First-principles data

Task: estimate the PET-OMAD-S (machine-learned potential) result for MgGeSi (R3m, #160).
Answer: V/N 19.6 Å³/atom

Task: estimate the r²SCAN result for YLu3Ni4Sb4 (P-43m, #215) (at 3 GPa).
Answer: V/N 19.8 Å³/atom

Task: estimate the MACE-MPA-0 (machine-learned potential) result for ZrTaF6 (I4/mmm, #139).
Answer: V/N 19.0 Å³/atom

Task: estimate the PET-OMat-S (machine-learned potential) result for Rb4WS4 (P-43m, #215).
Answer: V/N 35.3 Å³/atom

Task: estimate the PET-MAD-S 1.6 (machine-learned potential) result for InGaTeSe (P2/m) (-1.6% uniaxial strain along [001]).
Answer: V/N 25.4 Å³/atom

Q: What does MACE-MPA-0 (machine-learned potential) give for Cd2SeTe (P3m1, #156)?
A: The V/N is 33.5 Å³/atom.

Task: estimate the GGA-PBE result for Ge3Si3N8 (R3, #146) (under uniaxial strain of +1.5% in the [0001] direction).
Answer: V/N 10.7 Å³/atom

Q: What does GGA-PBE give for PdNiSi2 (P2_1/m, #11)?
A: The V/N is 13.7 Å³/atom.

Task: estimate the GGA-PBEsol result for L11 NiCu (under uniaxial strain of +3% in the [0001] direction).
Answer: V/N 11.0 Å³/atom

Task: estimate the PBE+D3(BJ) result for TiSnTaS6 (P3m1, #156).
Answer: V/N 19.7 Å³/atom

Q: What does GGA-PBEsol give for InGaNSb (R3m, #160) (biaxially strained by +1.6% in the (0001) plane)?
A: The V/N is 21.9 Å³/atom.

Q: What does PET-OMAD-S (machine-learned potential) give for Zr3Ga2 (P4/mbm, #127) (biaxially strained by +1.5% in the (001) plane)?
A: The V/N is 19.6 Å³/atom.
Measurements on unstrained Zr3Ga2 (P4/mbm) find a volume of 19.94 Å³/atom (diffraction).

Task: estimate the GGA-PBE result for half-Heusler TiNiSi.
Answer: V/N 14.4 Å³/atom
In the lab, TiNiSi (Pnma) shows a volume of 13.19 Å³/atom (diffraction).

Q: What does revPBE give for Cu2PF (P-4m2, #115)?
A: The V/N is 15.0 Å³/atom.

Q: What does LDA give for rutile HfO2 (P42/mnm)?
A: The V/N is 12.2 Å³/atom.
When HfO2 (P21/c) is measured, the volume is 11.53 Å³/atom (diffraction).

Q: What does GGA-PBE give for Be4AgZn (F-43m, #216)?
A: The V/N is 10.5 Å³/atom.

Task: estimate the PET-OMAD-S+D3(BJ) (machine-learned potential) result for corundum-type In2O3 (biaxially strained by +1.2% in the (0001) plane).
Answer: V/N 12.7 Å³/atom
Experimentally, unstrained In2O3 (R-3c) has a volume of 12.61 Å³/atom (diffraction).

Task: estimate the MACE-MPA-0 (machine-learned potential) result for BaSrTiSnO6 (Pmm2).
Answer: V/N 13.6 Å³/atom

Task: estimate the GGA-PBEsol result for InTe-II (biaxially strained by -3.6% in the (001) plane).
Answer: V/N 28.0 Å³/atom
In the lab, unstrained InTe (Fm-3m) shows a volume of 29.22 Å³/atom (diffraction).

Task: estimate the GGA-PBE result for Hf3Pd (P6_3/mmc, #194) (at 5 GPa).
Answer: V/N 19.4 Å³/atom

Task: estimate the GGA-PBEsol result for Ga4As3Sb (Cm).
Answer: V/N 24.1 Å³/atom

Q: What does PBE+U give for CoNi3O6 (Pm, #6)?
A: The V/N is 10.1 Å³/atom.

Task: estimate the PET-MAD-S 1.6 (machine-learned potential) result for Cd4HgZnS6 (Cm, #8) (at 4 GPa).
Answer: V/N 23.0 Å³/atom

Q: What does EAM (force field) give for Cu (Fd-3m)?
A: The V/N is 12.3 Å³/atom.
Experimentally, Cu (Fm-3m) has a volume of 11.49 Å³/atom (180 K, diffraction).